Simulation summary

Task: estimate the PBEsol+DMFT at 600 K with a fixed double counting, paramagnetic result for Cr4GaGeC2 [P6_3/mmc, #194] (double counting: fixed, bands: pbesol, kelvin: 600).
Answer: paramagnet's gap by DMFT 0.0 eV, mass enhancement by DMFT 1.66, electronic heat capacity coefficient γ by DMFT, per formula unit 32.9 mJ/(mol K²), paramagnet's largest lasting local moment along one axis by DMFT 0.71 μB and largest instantaneous local moment along one axis by DMFT 2.11 μB

Task: estimate the PBEsol+DMFT at 600 K with a fixed double counting, paramagnetic result for iron digermanide [I4/mcm, #140] (double counting: fixed, bands: pbesol, kelvin: 600).
Answer: paramagnet's gap by DMFT 0.0 eV, mass enhancement by DMFT 2.65, electronic heat capacity coefficient γ by DMFT, per formula unit 33.1 mJ/(mol K²), paramagnet's largest lasting local moment along one axis by DMFT 0.93 μB and largest instantaneous local moment along one axis by DMFT 1.90 μB
In experiments on FeGe2 (I4/mcm), the band gap is 0 eV (metallic, no gap).

Q: What does r2SCAN+DMFT at 600 K with a fixed double counting, paramagnetic give for Ti4Mn3Fe [Im-3m, #229] (double counting: fixed, bands: r2scan, kelvin: 600)?
A: The paramagnet's gap by DMFT is 0.0 eV, the mass enhancement by DMFT is 1.35, the electronic heat capacity coefficient γ by DMFT, per formula unit is 19.8 mJ/(mol K²), the paramagnet's largest lasting local moment along one axis by DMFT is 0.42 μB and the largest instantaneous local moment along one axis by DMFT is 1.89 μB.

Q: What does r2SCAN+DMFT at 600 K, paramagnetic give for NaSr5Ti4V2N12 [P4mm] (double counting: following, bands: r2scan, kelvin: 600)?
A: The paramagnet's gap by DMFT is 0.0 eV, the paramagnet's largest lasting local moment along one axis by DMFT is 0.46 μB and the largest instantaneous local moment along one axis by DMFT is 1.66 μB.

Q: What does r2SCAN+DMFT at 600 K with a fixed double counting, paramagnetic give for K4Ti5(CN2)10 [C2/m, #12] (double counting: fixed, bands: r2scan, kelvin: 600)?
A: The paramagnet's gap by DMFT is 0.0 eV.

Task: estimate the r2SCAN+DMFT at 600 K with U = 2 eV and J = 0.48 eV, paramagnetic result for AlNb2O6 [P4_2/mnm, #136] (u: 2.0, j: 0.48, double counting: following, bands: r2scan, kelvin: 600).
Answer: paramagnet's gap by DMFT 0.0 eV and largest instantaneous local moment along one axis by DMFT 1.39 μB

Q: What does PBEsol+DMFT at 600 K with a fixed double counting, paramagnetic give for TiTaNb3Te2Se6 [P6_3/mmc, #194] (double counting: fixed, kelvin: 600)?
A: The paramagnet's gap by DMFT is 0.0 eV, the mass enhancement by DMFT is 1.69, the electronic heat capacity coefficient γ by DMFT, per formula unit is 13.3 mJ/(mol K²), the paramagnet's largest lasting local moment along one axis by DMFT is 0.64 μB and the largest instantaneous local moment along one axis by DMFT is 1.71 μB.

Task: estimate the r2SCAN+DMFT at 600 K, paramagnetic result for SrVO3 [P6_3/mmc, #194] (double counting: following, bands: r2scan, kelvin: 600).
Answer: paramagnet's gap by DMFT 0.0 eV

Q: What does r2SCAN+DMFT at 600 K, paramagnetic give for K5BaNb6O18 [P-3m1, #164] (double counting: following, bands: r2scan, kelvin: 600)?
A: The paramagnet's gap by DMFT is 0.0 eV, the mass enhancement by DMFT is 1.08, the electronic heat capacity coefficient γ by DMFT, per formula unit is 19.0 mJ/(mol K²), the paramagnet's largest lasting local moment along one axis by DMFT is 0.08 μB and the largest instantaneous local moment along one axis by DMFT is 1.35 μB.

Q: What does PBEsol+DMFT at 600 K with a fixed double counting, paramagnetic give for Zr2Nb5WFe11 [P-6m2, #187] (double counting: fixed, bands: pbesol, kelvin: 600)?
A: The paramagnet's gap by DMFT is 0.0 eV, the mass enhancement by DMFT is 2.08, the electronic heat capacity coefficient γ by DMFT, per formula unit is 199.6 mJ/(mol K²), the paramagnet's largest lasting local moment along one axis by DMFT is 1.02 μB and the largest instantaneous local moment along one axis by DMFT is 2.06 μB.

Task: estimate the PBEsol+DMFT at 600 K with a fixed double counting, paramagnetic result for Ni2Be3B [P6_3/mmc, #194] (double counting: fixed, kelvin: 600).
Answer: paramagnet's gap by DMFT 0.0 eV, mass enhancement by DMFT 1.20, electronic heat capacity coefficient γ by DMFT, per formula unit 5.2 mJ/(mol K²), paramagnet's largest lasting local moment along one axis by DMFT 0.00 μB and largest instantaneous local moment along one axis by DMFT 0.97 μB

Q: What does PBEsol+DMFT at 600 K with a fixed double counting, paramagnetic give for NbCrC [P4/nmm, #129] (double counting: fixed, bands: pbesol, kelvin: 600)?
A: The paramagnet's gap by DMFT is 0.0 eV, the mass enhancement by DMFT is 1.31, the electronic heat capacity coefficient γ by DMFT, per formula unit is 6.2 mJ/(mol K²), the paramagnet's largest lasting local moment along one axis by DMFT is 0.33 μB and the largest instantaneous local moment along one axis by DMFT is 2.05 μB.

Q: What does r2SCAN+DMFT at 600 K with a fixed double counting, paramagnetic give for ScHf2TiFe4Sn4 [Pm, #6] (double counting: fixed, bands: r2scan, kelvin: 600)?
A: The paramagnet's gap by DMFT is 0.0 eV, the paramagnet's largest lasting local moment along one axis by DMFT is 1.29 μB and the largest instantaneous local moment along one axis by DMFT is 2.11 μB.

Task: estimate the r2SCAN+DMFT at 600 K with a fixed double counting, paramagnetic result for TiFeIrSi [F-43m] (double counting: fixed, bands: r2scan, kelvin: 600).
Answer: paramagnet's gap by DMFT 0.0 eV, paramagnet's largest lasting local moment along one axis by DMFT 1.11 μB and largest instantaneous local moment along one axis by DMFT 1.84 μB

Task: estimate the r2SCAN+DMFT at 600 K with a fixed double counting, paramagnetic result for NiPdO3 [Cmmm, #65] (double counting: fixed, bands: r2scan, kelvin: 600).
Answer: paramagnet's gap by DMFT 0.0 eV, paramagnet's largest lasting local moment along one axis by DMFT 0.59 μB and largest instantaneous local moment along one axis by DMFT 1.27 μB

Task: estimate the PBEsol+DMFT at 600 K with a fixed double counting, paramagnetic result for Ti5Ge4 [Pnma, #62].
Answer: paramagnet's gap by DMFT 0.0 eV, mass enhancement by DMFT 1.21, electronic heat capacity coefficient γ by DMFT, per formula unit 14.3 mJ/(mol K²), largest instantaneous local moment along one axis by DMFT 1.65 μB and paramagnet's largest lasting local moment along one axis by DMFT 0.15 μB

Q: What does r2SCAN+DMFT at 600 K with U = 5 eV and a fixed double counting, paramagnetic give for Ni2Pd5Sn [P4/mmm, #123] (u: 5.0, double counting: fixed, bands: r2scan, kelvin: 600)?
A: The paramagnet's gap by DMFT is 0.0 eV, the paramagnet's largest lasting local moment along one axis by DMFT is 0.52 μB and the largest instantaneous local moment along one axis by DMFT is 1.06 μB.

Q: What does PBEsol+DMFT at 600 K with U = 6.5 eV and a fixed double counting, paramagnetic give for Ni9Ge [P4/mmm, #123] (u: 6.5, double counting: fixed, bands: pbesol, kelvin: 600)?
A: The paramagnet's gap by DMFT is 0.0 eV, the mass enhancement by DMFT is 1.71, the electronic heat capacity coefficient γ by DMFT, per formula unit is 100.7 mJ/(mol K²), the paramagnet's largest lasting local moment along one axis by DMFT is 0.30 μB and the largest instantaneous local moment along one axis by DMFT is 1.05 μB.

Task: estimate the r2SCAN+DMFT at 600 K with a fixed double counting, paramagnetic result for TiMnSi2 [Pbam, #55] (double counting: fixed, bands: r2scan, kelvin: 600).
Answer: paramagnet's gap by DMFT 0.0 eV, lasting local moment by DMFT 0.75 μB and largest instantaneous local moment along one axis by DMFT 1.99 μB

Task: estimate the PBEsol+DMFT at 600 K with a fixed double counting, paramagnetic result for NbMnSi [Pnma, #62].
Answer: paramagnet's gap by DMFT 0.0 eV, largest instantaneous local moment along one axis by DMFT 2.55 μB and paramagnet's largest lasting local moment along one axis by DMFT 1.83 μB

Task: estimate the PBEsol+DMFT at 600 K with a fixed double counting, paramagnetic result for CrMn7BeAl3B8 [Pmm2, #25] (double counting: fixed, bands: pbesol, kelvin: 600).
Answer: paramagnet's gap by DMFT 0.0 eV, mass enhancement by DMFT 1.74, electronic heat capacity coefficient γ by DMFT, per formula unit 57.5 mJ/(mol K²), paramagnet's largest lasting local moment along one axis by DMFT 0.72 μB and largest instantaneous local moment along one axis by DMFT 2.00 μB

Q: What does PBEsol+DMFT at 600 K with U = 6.5 eV, paramagnetic give for MnTi2O4 [P4_1, #76] (u: 6.5, double counting: following, bands: pbesol, kelvin: 600)?
A: The paramagnet's gap by DMFT is 0.3 eV, the paramagnet's largest lasting local moment along one axis by DMFT is 4.82 μB and the largest instantaneous local moment along one axis by DMFT is 4.84 μB.

Q: What does r2SCAN+DMFT at 600 K with a fixed double counting, paramagnetic give for Mn5Ni5Ga2 [Amm2] (double counting: fixed, bands: r2scan, kelvin: 600)?
A: The paramagnet's gap by DMFT is 0.0 eV, the paramagnet's largest lasting local moment along one axis by DMFT is 3.63 μB and the largest instantaneous local moment along one axis by DMFT is 3.78 μB.

Task: estimate the r2SCAN+DMFT at 600 K with a fixed double counting, paramagnetic result for La2FeSn4 [Amm2, #38] (double counting: fixed, bands: r2scan, kelvin: 600).
Answer: paramagnet's gap by DMFT 0.0 eV, paramagnet's largest lasting local moment along one axis by DMFT 1.57 μB and largest instantaneous local moment along one axis by DMFT 2.20 μB